Relaxed structures from a DFT study of interstitial W in MoSi2 (P6222)

They can include metastable forms and reference structures, such as a clean host or a free molecule. Learned potentials proposed many of the starting structures, and made any amorphous part.

A periodic cell (Mo24Si48W, charge -4), relaxed in r2SCAN with forces of up to 0.13 eV/Å left:
73
Lattice="0 -7.9397 -6.5772 0 -7.9397 6.5772 -9.1679 0 -6.5772" pbc="T T T"
Si -9.075 -7.944 -11.849
W -7.42 -8.472 -10.311
Mo -5.77 -6.034 -8.803
Si -8.011 -4.652 -8.775
Si -5.708 -8.728 -8.666
Mo -8.078 -10.064 -8.521
Si -8.052 -7.124 -8.537
Si -9.066 -14.326 -6.818
Mo -2.298 -7.983 -6.655
Si -6.795 -13.222 -6.604
Si -4.559 -9.267 -6.562
Si -4.586 -6.675 -6.638
Si -6.839 -5.274 -6.578
Si -6.812 -2.673 -6.615
Si -6.816 -10.671 -6.521
Mo -6.845 -7.965 -6.482
Mo -9.121 -3.921 -6.514
Si -9.13 -6.684 -6.445
Mo -3.512 -6.017 -4.563
Mo -5.466 -2.083 -4.562
Mo -7.988 -13.775 -4.498
Si -5.736 -12.579 -4.386
Si -7.99 -11.282 -4.378
Si -3.394 -11.253 -4.363
Mo -5.677 -9.96 -4.38
Si -8.017 -8.607 -4.365
Si -3.451 -8.598 -4.397
Si -5.682 -7.319 -4.395
Mo -7.991 -5.956 -4.369
Si -5.717 -4.605 -4.43
Si -3.374 -3.402 -4.441
Si -7.892 -3.149 -4.383
Mo -1.179 -9.871 -4.324
Si -1.127 -4.688 -4.349
Si -1.48 -7.149 -3.973
Mo -1.12 -13.901 -2.276
Si -3.487 -15.293 -2.225
Si -3.378 -12.58 -2.21
Si -5.742 -11.304 -2.205
Si -1.157 -11.251 -2.166
Mo -7.999 -9.954 -2.244
Mo -3.406 -9.938 -2.189
Si -5.633 -8.606 -2.221
Si -7.994 -7.328 -2.228
Si -3.367 -7.244 -2.204
Mo -5.661 -5.961 -2.232
Si -3.382 -4.68 -2.208
Si -7.946 -4.608 -2.227
Si -1.178 -3.383 -2.18
Si -5.715 -3.337 -2.226
Mo -3.439 -2.028 -2.207
Si -1.045 -8.585 -2.104
Mo -1.088 -5.957 -1.884
Si -0.083 -1.546 -0.23
Mo -4.552 -11.973 -0.105
Si -4.504 -9.251 -0.068
Mo -6.777 -7.957 -0.1
Si -4.519 -6.65 -0.062
Si -2.267 -13.234 -0.047
Mo -0.009 -11.933 0.024
Si -2.267 -10.637 -0.005
Mo -4.548 -3.987 0.025
Si -2.3 -2.664 0.001
Si -0.007 -9.238 0.078
Mo -2.247 -7.967 0.071
Si -2.291 -5.234 0.085
Si -5.535 -7.301 2.019
Mo -1.118 -9.969 2.213
Si -3.402 -8.64 2.174
Si -1.108 -7.312 2.213
Mo -3.411 -5.951 2.207
Si -1.109 -4.562 2.219
Si -1.118 -8.602 4.346

A periodic cell (Mo24Si48W, charge -4), relaxed in r2SCAN with forces of up to 0.16 eV/Å left:
73
Lattice="0 -7.9397 -6.5772 0 -7.9397 6.5772 -9.1679 0 -6.5772" pbc="T T T"
Si -8.064 -8.564 -10.969
Mo -8 -9.946 -8.858
Si -5.7 -8.584 -8.803
Si -8.035 -7.288 -8.767
Mo -5.726 -5.928 -8.843
Si -7.989 -4.554 -8.822
Si -4.532 -9.195 -6.669
Si -4.55 -6.611 -6.667
Si -6.888 -13.209 -6.573
Si -6.869 -10.568 -6.617
Mo -6.742 -7.867 -6.645
Mo -2.276 -7.929 -6.6
Si -9.08 -6.589 -6.635
Si -6.886 -5.291 -6.634
Mo -4.626 -4.002 -6.591
Si -6.889 -2.705 -6.557
W -9.073 -8.375 -5.052
Mo -5.486 -9.954 -4.604
Si -5.517 -7.214 -4.493
Si -5.714 -15.229 -4.406
Mo -8.055 -13.888 -4.386
Si -5.804 -12.495 -4.421
Si -3.397 -11.286 -4.428
Si -8.023 -10.982 -4.432
Mo -1.155 -9.935 -4.403
Si -3.399 -8.604 -4.428
Si -1.133 -7.268 -4.421
Mo -3.417 -5.981 -4.404
Si -1.136 -4.676 -4.363
Si -5.763 -4.628 -4.378
Si -7.992 -3.363 -4.404
Si -3.505 -3.392 -4.371
Mo -5.734 -2.001 -4.405
Mo -7.933 -5.898 -4.283
Si -7.216 -8.573 -3.889
Si -5.78 -11.207 -2.253
Si -1.202 -8.546 -2.298
Si -3.461 -15.243 -2.22
Mo -1.217 -13.855 -2.153
Si -3.475 -12.546 -2.209
Si -1.243 -11.275 -2.198
Mo -3.499 -9.954 -2.215
Si -3.504 -7.316 -2.202
Mo -5.7 -5.986 -2.202
Mo -1.153 -6.003 -2.196
Si -3.414 -4.679 -2.192
Si -7.95 -4.605 -2.194
Si -5.741 -3.334 -2.193
Mo -3.47 -2.005 -2.182
Si -5.718 -8.645 -2.102
Si -8.121 -7.265 -2.119
Si -1.203 -3.381 -2.148
Mo -8.075 -9.871 -1.991
Si -0.24 -9.472 -0.39
Mo -0.001 -11.922 -0.052
Mo -2.438 -7.998 -0.064
Mo -4.578 -4.046 -0.052
Si -0.014 -14.552 0.009
Si -2.323 -13.191 -0.001
Si -2.401 -10.635 0.034
Si -4.613 -9.243 0.017
Mo -6.906 -7.906 0.046
Si -4.61 -6.655 -0.034
Si -2.297 -5.324 -0.009
Mo -0.028 -4.029 0.005
Si -2.301 -2.712 -0.022
Si -0.058 -1.262 0.015
Si -3.475 -8.667 2.175
Si -1.442 -6.954 2.242
Mo -3.517 -5.924 2.181
Si -1.123 -4.565 2.207
Mo -1.349 -10.199 2.285
Si -1.123 -8.572 4.309

A periodic cell (Mo24Si48W, charge +1, atomic moments summing to 0.9 μB), relaxed in r2SCAN with forces of up to 0.15 eV/Å left:
73
Lattice="0 -7.9397 -6.5772 0 -7.9397 6.5772 -9.1679 0 -6.5772" pbc="T T T"
Si -8.011 -8.655 -11.072
Si -7.964 -7.416 -8.985
Si -8.099 -4.513 -9.043
Mo -7.998 -9.943 -8.806
Si -5.662 -8.622 -8.827
Mo -7.327 -5.868 -7.346
Si -6.778 -2.445 -6.861
Mo -9.15 -11.937 -6.651
Si -9.156 -14.622 -6.638
Si -6.858 -13.228 -6.642
Si -6.831 -10.67 -6.615
Si -9.167 -9.317 -6.615
Si -4.57 -9.284 -6.624
Mo -2.286 -7.973 -6.607
Si -4.676 -6.655 -6.638
Mo -6.863 -8.194 -6.513
Si -6.864 -4.346 -5.725
Mo -8.02 -13.934 -4.529
Si -5.724 -12.555 -4.507
Si -7.985 -11.245 -4.514
Si -3.341 -3.312 -4.465
Si -3.416 -11.294 -4.431
Mo -5.673 -9.991 -4.4
Mo -1.141 -9.935 -4.405
Si -8.056 -8.621 -4.416
Si -3.449 -8.629 -4.429
Si -5.721 -7.325 -4.437
Si -1.09 -7.329 -4.433
Mo -8.067 -6.008 -4.369
Mo -3.384 -6.003 -4.416
Si -1.127 -4.675 -4.443
Mo -5.697 -2.053 -4.438
Si -8.193 -3.293 -4.249
Si -5.377 -4.634 -4.144
W -5.565 -13.935 -2.49
Si -3.401 -12.611 -2.267
Si -5.726 -11.34 -2.291
Mo -8.044 -9.928 -2.303
Si -5.663 -8.624 -2.277
Si -3.428 -15.267 -2.227
Mo -1.154 -13.939 -2.222
Si -1.179 -11.298 -2.235
Mo -3.41 -9.968 -2.237
Si -1.081 -8.613 -2.223
Si -8.052 -7.323 -2.234
Si -3.417 -7.346 -2.238
Mo -5.699 -6.023 -2.199
Mo -1.044 -5.971 -2.21
Si -7.981 -4.686 -2.216
Si -3.33 -4.657 -2.226
Si -5.739 -3.309 -2.184
Si -1.16 -3.32 -2.229
Mo -3.402 -2.024 -2.234
Si -2.302 -13.249 -0.062
Mo -4.573 -11.932 -0.052
Si -2.263 -10.655 -0.071
Si -4.53 -9.264 -0.052
Mo -6.858 -7.971 -0.069
Mo -2.271 -7.999 -0.064
Si -4.527 -6.682 -0.066
Si -2.261 -5.277 -0.053
Mo -4.548 -4.004 -0.075
Si -0.022 -1.345 -0.052
Mo -0.038 -3.916 0.019
Si -2.284 -2.682 -0.029
Si -0.129 -6.762 0.113
Mo -1.148 -9.974 2.135
Si -5.644 -7.385 2.064
Mo -3.372 -6.009 2.075
Si -3.428 -8.64 2.154
Si -1.163 -7.349 2.211
Si -1.201 -4.671 2.156
Si -1.128 -8.632 4.355

A periodic cell (Mo24Si48W, charge -2), relaxed in r2SCAN with forces of up to 0.13 eV/Å left:
73
Lattice="0 -7.9397 -6.5772 0 -7.9397 6.5772 -9.1679 0 -6.5772" pbc="T T T"
Si -8.008 -8.638 -11.042
Si -8.186 -4.517 -9.064
Si -7.918 -7.383 -8.923
Mo -8.011 -9.942 -8.797
Si -5.67 -8.615 -8.832
Mo -7.295 -5.719 -7.351
Si -6.774 -2.484 -6.855
Si -9.162 -14.635 -6.636
Si -6.857 -13.232 -6.648
Mo -9.145 -11.947 -6.646
Si -6.838 -10.662 -6.604
Si -4.594 -9.268 -6.62
Mo -2.287 -7.981 -6.604
Si -4.724 -6.667 -6.649
Mo -6.899 -8.203 -6.491
Si -6.829 -4.336 -5.621
Mo -8.025 -13.945 -4.533
Si -5.724 -12.566 -4.501
Si -7.979 -11.252 -4.512
Si -1.137 -4.68 -4.451
Si -3.34 -3.305 -4.474
Mo -5.689 -2.055 -4.453
Si -3.417 -11.295 -4.43
Mo -5.665 -10.012 -4.383
Mo -1.154 -9.919 -4.389
Si -8.068 -8.632 -4.415
Si -3.456 -8.623 -4.431
Si -5.727 -7.319 -4.441
Si -1.094 -7.336 -4.421
Mo -8.134 -6.047 -4.364
Mo -3.383 -6.008 -4.409
Si -8.236 -3.281 -4.256
Si -5.307 -4.592 -4.13
W -5.542 -13.963 -2.512
Si -3.4 -12.619 -2.285
Si -5.752 -11.37 -2.278
Mo -3.393 -9.967 -2.25
Mo -8.046 -9.936 -2.301
Si -5.655 -8.628 -2.277
Si -3.417 -15.26 -2.233
Mo -1.168 -13.942 -2.202
Si -1.172 -11.303 -2.233
Si -1.071 -8.607 -2.221
Si -3.407 -7.352 -2.244
Si -8.054 -7.328 -2.234
Mo -5.686 -6.02 -2.208
Mo -1.076 -5.985 -2.245
Si -7.977 -4.676 -2.232
Si -3.33 -4.658 -2.215
Si -5.741 -3.29 -2.178
Si -1.175 -3.319 -2.213
Mo -3.403 -2.012 -2.227
Si -2.312 -13.247 -0.064
Mo -4.558 -11.917 -0.098
Si -2.26 -10.652 -0.082
Si -4.521 -9.278 -0.075
Mo -6.857 -7.986 -0.076
Mo -2.272 -8.009 -0.075
Si -4.52 -6.69 -0.084
Si -2.227 -5.276 -0.058
Mo -4.556 -3.999 -0.068
Si -0.001 -9.316 -0.041
Si -2.286 -2.67 -0.017
Si -0.022 -1.351 -0.047
Si -0.038 -6.819 0.07
Mo -0.059 -3.882 0.055
Mo -3.349 -6.019 2.044
Mo -1.154 -9.982 2.135
Si -3.422 -8.64 2.147
Si -5.615 -7.398 2.051
Si -1.158 -7.334 2.179
Si -1.201 -4.676 2.159
Si -1.132 -8.63 4.349

A periodic cell (Mo24Si48W, charge -2), relaxed in r2SCAN with forces of up to 0.22 eV/Å left:
73
Lattice="0 -7.9397 -6.5772 0 -7.9397 6.5772 -9.1679 0 -6.5772" pbc="T T T"
Si -8.018 -8.589 -11.012
Si -8.939 -4.237 -9.611
Si -8.099 -7.276 -8.897
Mo -7.989 -9.876 -8.809
Si -5.675 -8.572 -8.818
W -7.55 -5.074 -8.044
Mo -9.151 -11.897 -6.678
Si -6.795 -10.526 -6.686
Si -4.482 -6.687 -6.668
Si -9.147 -14.621 -6.612
Si -6.833 -13.197 -6.633
Mo -4.596 -11.864 -6.57
Si -9.157 -9.214 -6.593
Si -4.588 -9.217 -6.589
Mo -2.266 -7.959 -6.563
Si -9.093 -6.547 -6.555
Mo -4.532 -4.025 -6.553
Si -6.906 -2.835 -6.617
Mo -6.871 -7.918 -6.54
Si -6.537 -5.48 -6.069
Si -7.851 -11.176 -4.675
Mo -7.945 -13.827 -4.604
Si -1.253 -4.737 -4.62
Si -5.672 -15.277 -4.468
Si -5.715 -12.583 -4.425
Si -3.439 -11.295 -4.352
Mo -5.714 -9.91 -4.399
Si -8.028 -8.623 -4.352
Si -3.426 -8.588 -4.359
Mo -3.412 -5.985 -4.38
Si -7.988 -3.324 -4.381
Si -3.369 -3.338 -4.39
Mo -5.722 -2.028 -4.414
Mo -1.175 -9.876 -4.297
Si -5.691 -7.33 -4.329
Si -1.1 -7.266 -4.329
Mo -8.029 -6.032 -4.266
Si -5.603 -4.557 -4.218
Mo -5.467 -14.01 -2.379
Si -3.368 -15.277 -2.265
Mo -1.138 -13.947 -2.21
Si -3.405 -12.621 -2.236
Si -5.76 -11.345 -2.248
Si -1.19 -11.265 -2.204
Mo -8.071 -10.008 -2.166
Mo -3.472 -9.982 -2.196
Si -5.71 -8.667 -2.173
Si -1.108 -8.544 -2.154
Si -8.04 -7.355 -2.16
Si -3.46 -7.327 -2.16
Mo -5.7 -5.969 -2.164
Si -3.454 -4.651 -2.157
Si -7.964 -4.607 -2.201
Si -5.732 -3.279 -2.171
Mo -3.439 -1.982 -2.21
Mo -1.302 -5.886 -2.032
Si -1.392 -3.231 -1.902
Si -2.32 -13.252 -0.108
Si -2.273 -10.634 -0.02
Si -4.591 -9.302 -0.01
Mo -2.288 -8.053 0.02
Mo -6.859 -8.018 -0.022
Si -4.553 -6.712 -0.013
Si -2.329 -5.232 0.044
Si -0.025 -1.335 0.039
Mo -0.143 -3.89 0.177
Si -2.366 -2.598 0.156
Mo -3.361 -6.013 2.102
Mo -1.081 -10.021 2.171
Si -3.424 -8.653 2.164
Si -1.106 -7.334 2.15
Si -1.2 -4.638 2.24
Si -1.102 -8.616 4.359

A periodic cell (Mo24Si48W, charge -4), relaxed in r2SCAN with forces of up to 0.19 eV/Å left:
73
Lattice="0 -7.9397 -6.5772 0 -7.9397 6.5772 -9.1679 0 -6.5772" pbc="T T T"
Si -8.023 -8.499 -10.988
Mo -8.077 -9.9 -8.791
Si -5.755 -8.726 -8.663
Si -8.081 -7.276 -8.735
Mo -5.742 -5.944 -8.663
Si -8.035 -4.541 -8.726
W -7.449 -12.987 -7.281
Si -4.616 -9.293 -6.563
Mo -6.915 -7.988 -6.579
Mo -2.28 -7.944 -6.613
Si -4.567 -6.666 -6.593
Si -6.911 -5.229 -6.582
Si -6.869 -2.62 -6.626
Si -9.158 -1.247 -6.613
Si -9.106 -14.591 -6.493
Si -6.956 -10.644 -6.493
Mo -4.53 -11.96 -6.422
Si -6.056 -13.829 -5.706
Si -3.444 -8.61 -4.454
Si -5.715 -7.339 -4.492
Mo -8.112 -5.972 -4.531
Mo -3.401 -5.973 -4.491
Si -8.023 -3.127 -4.55
Si -3.389 -11.241 -4.369
Mo -5.754 -9.909 -4.388
Mo -1.15 -9.878 -4.416
Si -8.113 -8.547 -4.362
Si -1.139 -7.24 -4.382
Si -5.799 -4.594 -4.406
Mo -5.767 -1.974 -4.393
Si -8.059 -11.22 -4.339
Si -1.229 -4.584 -4.324
Si -3.479 -3.323 -4.348
Mo -8.03 -13.784 -4.181
Si -5.745 -15.368 -4.131
Si -5.75 -12.372 -4.084
Si -8.322 -4.43 -2.696
Mo -5.608 -6.116 -2.486
Si -3.402 -7.326 -2.378
Si -5.655 -8.596 -2.27
Si -3.502 -15.253 -2.168
Mo -1.137 -13.837 -2.187
Si -3.421 -12.557 -2.157
Mo -8.069 -9.913 -2.218
Mo -3.414 -9.915 -2.228
Si -1.125 -8.572 -2.19
Si -7.98 -7.136 -2.22
Mo -1.224 -5.948 -2.179
Si -3.509 -4.682 -2.162
Si -1.232 -3.298 -2.184
Mo -3.53 -2.037 -2.16
Si -5.761 -11.154 -2.092
Si -1.228 -11.17 -2.102
Si -5.843 -3.48 -2.104
Si -4.404 -6.665 -0.377
Mo -6.717 -8.012 -0.162
Si -2.296 -13.11 0.01
Mo -4.612 -11.855 0.019
Si -4.582 -9.221 -0.016
Si -0.073 -9.226 0.042
Mo -2.322 -7.907 0.016
Si -0.057 -6.639 -0.027
Si -2.333 -5.242 0.024
Mo -0.032 -3.922 -0.021
Si -2.304 -2.658 -0.014
Si -2.376 -10.522 0.068
Mo -0.225 -11.681 0.186
Si -3.483 -8.569 2.204
Si -1.199 -7.258 2.218
Si -1.194 -4.593 2.168
Mo -1.275 -9.828 2.288
Mo -3.469 -5.947 2.278
Si -1.089 -8.518 4.397

A periodic cell (Mo24Si48W, charge -3, atomic moments summing to 0.8 μB), relaxed in r2SCAN with forces of up to 0.20 eV/Å left:
73
Lattice="0 -7.9397 -6.5772 0 -7.9397 6.5772 -9.1679 0 -6.5772" pbc="T T T"
Si -8.042 -8.508 -10.982
Mo -8.084 -9.898 -8.794
Si -5.748 -8.7 -8.667
Si -8.078 -7.28 -8.73
Mo -5.735 -5.943 -8.668
Si -8.023 -4.54 -8.726
W -7.487 -13.015 -7.308
Si -4.612 -9.281 -6.572
Mo -6.905 -7.981 -6.566
Mo -2.276 -7.926 -6.6
Si -4.566 -6.662 -6.58
Si -6.904 -5.229 -6.577
Si -6.864 -2.62 -6.62
Si -9.158 -1.251 -6.614
Si -9.13 -14.597 -6.477
Si -6.955 -10.646 -6.509
Mo -4.612 -3.926 -6.544
Si -6.073 -13.806 -5.729
Si -8.021 -3.137 -4.554
Si -5.709 -7.315 -4.456
Mo -8.095 -5.972 -4.52
Mo -3.406 -5.962 -4.461
Si -3.425 -11.243 -4.402
Mo -5.728 -9.915 -4.398
Mo -1.165 -9.884 -4.424
Si -3.447 -8.603 -4.446
Si -8.113 -8.546 -4.366
Si -1.141 -7.247 -4.367
Si -5.785 -4.606 -4.38
Mo -5.759 -1.98 -4.375
Si -8.047 -11.219 -4.345
Si -1.221 -4.583 -4.323
Si -3.472 -3.307 -4.349
Mo -8.02 -13.787 -4.184
Si -5.749 -15.366 -4.146
Si -5.745 -12.38 -4.087
Si -8.364 -4.415 -2.703
Mo -5.583 -6.083 -2.386
Si -5.665 -8.59 -2.257
Si -3.386 -7.327 -2.346
Si -3.492 -15.231 -2.174
Mo -1.16 -13.84 -2.214
Si -3.431 -12.56 -2.168
Mo -8.053 -9.904 -2.221
Mo -3.428 -9.917 -2.223
Si -1.124 -8.581 -2.19
Si -7.975 -7.145 -2.222
Mo -1.208 -5.948 -2.173
Si -3.451 -4.654 -2.207
Si -1.214 -3.288 -2.187
Mo -3.506 -2.004 -2.159
Si -5.753 -11.154 -2.09
Si -1.248 -11.167 -2.106
Si -5.876 -3.446 -2.132
Si -4.39 -6.745 -0.294
Mo -6.734 -8.018 -0.124
Si -2.302 -13.126 0.013
Si -4.588 -9.253 -0.008
Si -0.061 -9.231 0.04
Mo -2.302 -7.929 0.02
Si -0.042 -6.643 -0.018
Si -2.323 -5.245 0.003
Mo -4.578 -4.044 0.028
Mo -0.033 -3.923 -0.023
Si -2.31 -2.658 -0.026
Si -2.369 -10.532 0.066
Mo -0.22 -11.692 0.183
Si -3.482 -8.573 2.209
Si -1.189 -7.264 2.213
Mo -3.505 -5.939 2.225
Si -1.22 -4.585 2.159
Mo -1.262 -9.831 2.285
Si -1.099 -8.518 4.398

A periodic cell (Mo24Si48W), relaxed in r2SCAN with forces of up to 0.11 eV/Å left:
73
Lattice="0 -7.9397 -6.5772 0 -7.9397 6.5772 -9.1679 0 -6.5772" pbc="T T T"
Si -8.014 -8.639 -11.051
Si -8.163 -4.521 -9.057
Si -7.928 -7.386 -8.939
Mo -8.003 -9.941 -8.804
Si -5.662 -8.609 -8.821
Mo -7.279 -5.754 -7.352
Si -6.782 -2.453 -6.872
Si -9.159 -14.624 -6.636
Si -6.858 -13.229 -6.641
Mo -9.153 -11.943 -6.648
Si -6.841 -10.665 -6.602
Si -4.584 -9.279 -6.623
Mo -2.286 -7.977 -6.606
Si -4.715 -6.672 -6.646
Mo -6.898 -8.207 -6.494
Si -6.851 -4.315 -5.668
Mo -8.023 -13.941 -4.525
Si -5.718 -12.562 -4.505
Si -7.983 -11.252 -4.51
Si -3.34 -3.308 -4.473
Si -3.411 -11.299 -4.432
Mo -5.667 -10.003 -4.395
Mo -1.142 -9.933 -4.402
Si -8.063 -8.631 -4.413
Si -3.451 -8.633 -4.431
Si -5.719 -7.331 -4.441
Si -1.094 -7.331 -4.432
Mo -8.068 -6.011 -4.371
Mo -3.389 -6.006 -4.42
Si -1.134 -4.678 -4.447
Mo -5.705 -2.058 -4.428
Si -8.214 -3.28 -4.241
Si -5.344 -4.615 -4.12
W -5.539 -13.943 -2.509
Si -3.401 -12.618 -2.278
Si -5.742 -11.359 -2.287
Mo -8.046 -9.929 -2.307
Si -5.66 -8.632 -2.277
Si -3.42 -15.261 -2.23
Mo -1.153 -13.942 -2.222
Si -1.179 -11.303 -2.235
Mo -3.405 -9.971 -2.246
Si -1.08 -8.612 -2.223
Si -8.052 -7.324 -2.234
Si -3.411 -7.348 -2.239
Mo -5.702 -6.025 -2.202
Mo -1.07 -5.974 -2.215
Si -7.986 -4.684 -2.213
Si -3.335 -4.66 -2.22
Si -5.744 -3.3 -2.168
Si -1.173 -3.318 -2.225
Mo -3.403 -2.019 -2.238
Si -2.31 -13.251 -0.068
Mo -4.579 -11.916 -0.056
Si -2.263 -10.649 -0.08
Si -4.527 -9.277 -0.058
Mo -6.86 -7.985 -0.067
Mo -2.276 -8.007 -0.067
Si -4.524 -6.691 -0.073
Si -2.245 -5.285 -0.055
Mo -4.551 -4.006 -0.071
Si -0.023 -1.344 -0.053
Si 0.001 -9.318 -0.038
Mo -0.041 -3.889 0.018
Si -2.289 -2.676 -0.03
Si -0.053 -6.834 0.072
Mo -1.151 -9.979 2.134
Si -5.63 -7.39 2.057
Mo -3.353 -6.015 2.057
Si -1.193 -4.677 2.149
Si -3.421 -8.641 2.152
Si -1.155 -7.336 2.184
Si -1.132 -8.627 4.346

A periodic cell (Mo24Si48W, charge -4), relaxed in r2SCAN with forces of up to 0.12 eV/Å left:
73
Lattice="0 -7.9397 -6.5772 0 -7.9397 6.5772 -9.1679 0 -6.5772" pbc="T T T"
Si -8.011 -8.625 -11.023
Si -8.165 -4.564 -8.991
Si -7.919 -7.329 -8.88
Mo -8.024 -9.945 -8.793
Si -5.677 -8.608 -8.841
Mo -7.16 -5.716 -7.267
Si -6.786 -2.519 -6.851
Si -4.741 -6.632 -6.664
Si -9.162 -14.64 -6.629
Si -6.86 -13.234 -6.644
Mo -9.146 -11.944 -6.635
Si -6.855 -10.668 -6.595
Si -4.598 -9.259 -6.627
Mo -2.279 -7.989 -6.603
Mo -6.904 -8.207 -6.498
Si -6.818 -4.314 -5.536
Mo -8.025 -13.946 -4.519
Si -5.74 -12.559 -4.504
Si -7.977 -11.285 -4.477
Si -1.152 -4.674 -4.454
Si -3.338 -3.286 -4.488
Si -3.412 -11.302 -4.437
Mo -5.67 -10.009 -4.387
Mo -1.152 -9.929 -4.403
Si -8.07 -8.626 -4.411
Si -3.47 -8.622 -4.444
Si -5.73 -7.303 -4.445
Si -1.09 -7.343 -4.424
Mo -3.402 -6.009 -4.42
Mo -5.666 -2.046 -4.445
Mo -8.162 -6.065 -4.333
Si -8.272 -3.294 -4.249
Si -5.27 -4.569 -4.098
W -5.513 -13.983 -2.555
Si -3.382 -12.623 -2.292
Si -5.751 -11.381 -2.275
Mo -3.384 -9.959 -2.274
Mo -8.034 -9.948 -2.302
Si -5.659 -8.631 -2.279
Si -3.42 -7.357 -2.259
Mo -1.151 -5.984 -2.276
Si -3.418 -15.26 -2.228
Mo -1.17 -13.949 -2.187
Si -1.169 -11.307 -2.238
Si -1.073 -8.602 -2.23
Si -8.054 -7.34 -2.229
Mo -5.676 -6.021 -2.19
Si -7.979 -4.678 -2.224
Si -3.348 -4.654 -2.213
Si -5.748 -3.273 -2.168
Si -1.183 -3.34 -2.223
Mo -3.405 -2.018 -2.224
Si -2.315 -13.24 -0.068
Mo -4.532 -11.898 -0.139
Si -2.26 -10.639 -0.096
Si -4.515 -9.289 -0.092
Mo -6.855 -8.002 -0.075
Mo -2.268 -8.002 -0.097
Si -4.517 -6.699 -0.084
Si -2.237 -5.276 -0.082
Mo -4.569 -3.995 -0.063
Si -0.025 -1.359 -0.051
Si -0.009 -9.295 -0.04
Si -0.041 -6.736 0.029
Mo -0.09 -3.894 -0.007
Si -2.284 -2.685 -0.03
Si -5.607 -7.407 2.037
Mo -3.325 -6.026 2.038
Mo -1.165 -9.981 2.141
Si -3.416 -8.641 2.145
Si -1.196 -4.699 2.135
Si -1.143 -7.333 2.166
Si -1.131 -8.636 4.351
